Ca2Pt3Sn5 [Cmc2_1, no. 36], (100) face | r2SCAN | work function: 4.08 eV
Ca2MnO6Ti [P2_1/c, no. 14] | r²SCAN+U (remark: without scattering by spins) | lattice thermal conductivity along a at 300 K by the Boltzmann equation in r2SCAN+U: 6.92 W/(m K) | lattice thermal conductivity along b at 300 K by the Boltzmann equation in r2SCAN+U: 6.76 W/(m K) | lattice thermal conductivity along c at 300 K by the Boltzmann equation in r2SCAN+U: 7.21 W/(m K) | lattice thermal conductivity in its best direction at 300 K by the Boltzmann equation in r2SCAN+U: 7.53 W/(m K) | mean lattice thermal conductivity with one isotope of each element at 300 K by the Boltzmann equation in r2SCAN+U: 7.09 W/(m K)
stannite-type Cu2SiTe4Zn | r²SCAN+rVV10 | calculated band gap: 0.49 eV; vs experiment: band gap = 1.47 eV (tetragonal)
Cl2Ga [Pnna, no. 52] | HSE06+D3 | volume: 27.2 Å³/atom; vs experiment: volume = 27.92 Å³/atom (diffraction)
SeSi3Y4 [I4/mmm, no. 139] | r2SCAN | root-mean-square Fermi velocity: 4.77 10⁵ m/s | plasma frequency along a: 3.92 eV | plasma frequency along b: 3.92 eV | plasma frequency along c: 3.47 eV
Ge2O12Y5 [C2/m, no. 12] | r2SCAN | volume: 12.7 Å³/atom
rocksalt BaTe, (100) face | r2SCAN | surface energy: 0.29 J/m2
Co4Fe5Ge [C2/m, no. 12] | r2SCAN | bulk modulus: 185 GPa
BaCe2O6Sr [Pmc2_1, no. 26] | r2SCAN | bulk modulus: 120 GPa
ilmenite MgO3Ti | HSE06 | calculated band gap: 5.31 eV; vs experiment: band gap = 3.7 eV (298 K)
Ga2Ni3Sr [P6/mmm, no. 191] | r2SCAN | bulk modulus: 111 GPa
Sc4BiS2 [Cmcm] | Ziman's formula (on r²SCAN's electron-phonon coupling, with PBEsol's spin-orbit correction) | rise of the phonon-limited resistivity with temperature at 300 K in r2SCAN, with any correction for spin-orbit coupling: 0.368 % per K
Ba3Ga4O9 [P-1, no. 2] | derived from HSE06, and from the Bethe-Salpeter equation (on r²SCAN's bands, from G0W0's gap), with any spin-orbit correction | photon energy of the first bright exciton, with its try's spin-orbit shift: 5.12 eV
CdHo2Te4 [Fd-3m, no. 227] | HSE06 (remark: 4f levels left out) | calculated band gap: 0.64 eV
CaMg3N4Si [I4_1/a, no. 88] | r²SCANh | net moment: 0.00 μB/atom
Mn3Fe2 [R-3m] | r²SCAN+DMFT at 600 K with a fixed double counting, paramagnetic, with an assumed rate for phonons | resistivity at 600 K by DMFT: 114 μΩ cm | paramagnet's Seebeck coefficient at 600 K by DMFT: 1 μV/K
Ca2In3Sn3 [R-3m] | r2SCAN | calculated band gap: 0.00 eV
Ir3Ti4 [P-1, no. 2] | r2SCAN | density: 12.20 g/cm³ | energy above competing phases: 22 meV/atom | cohesive energy: 6.59 eV/atom | states at Fermi level: 0.54 per eV per atom
AsFeTe [P2_1/c, no. 14] | r²SCAN+rVV10 | density: 8.07 g/cm³ | energy above competing phases: -18 meV/atom | cohesive energy: 3.65 eV/atom; vs experiment: density = 7.98 g/cm³ (arsenopyrite type, 298 K, X-ray density)
OZr2 [P312, no. 149] | r2SCAN | volume: 16.0 Å³/atom
Co3Mg2O8 [P-1, no. 2] | Meep, on r²SCAN+U with the gap of HSE06 | wire-grid extinction ratio at 365 nm: 11.8 dB | wire-grid transmittance at 365 nm: 79 %
Cu2CdSiSe3S [Cm] | DD-r²SCANH with spin-orbit coupling | calculated band gap: 1.70 eV
LuNi2 Laves phase [Fd-3m, no. 227] | r2SCAN | net moment: 0.00 μB/atom
CdO3Se [Pnma, no. 62] | r²SCAN+rVV10 | highest vibration at Γ, without the longitudinal shift: 792 cm⁻¹ | scattering efficiency of the strongest Raman line between 120 and 400 cm⁻¹: 57.7 10⁻⁹ per cm and steradian | share of the strongest Raman line between 120 and 400 cm⁻¹ in the spectrum's area: 7 % | scattering efficiency of all the Raman lines between 120 and 400 cm⁻¹, longitudinal ones aside: 239.1 10⁻⁹ per cm and steradian
BiMoO4 [Pnna, no. 52] | r2SCAN | density: 7.54 g/cm³ | energy above competing phases: 54 meV/atom | cohesive energy: 4.99 eV/atom
MnO4Sn [I4_1md, no. 109], temperature: 300 | Boltzmann equation in r²SCAN (remark: without scattering by spins) | mean lattice thermal conductivity in r2SCAN at 300 K: 19.25 W/(m K) | lattice thermal conductivity in its worst direction at 300 K by the Boltzmann equation in r2SCAN: 16.55 W/(m K) | ratio of the best direction's lattice thermal conductivity to the worst's at 300 K by the Boltzmann equation in r2SCAN: 1.49
Sc4C5 [Pbam], (110) surface | r2SCAN | work function: 3.87 eV
Cd2Se3Zn [Cc, no. 9] | r²SCAN+rVV10 | volume: 26.2 Å³/atom
Ag2GeHgSe4 [I-42m, no. 121] | r²SCANh | calculated least direct gap: 0.50 eV | density: 6.31 g/cm³ | energy above competing phases: 6 meV/atom
Ge3LaOs [I4mm, no. 107] | r2SCAN | bulk modulus: 108 GPa
Cd2Ge3O8 [P4332] | r2SCAN | shear modulus: 38 GPa | Young's modulus: 106 GPa
PdSr [Cmcm, no. 63] | r2SCAN | phonon-limited resistivity at 300 K along the best direction: 20.53 μΩ cm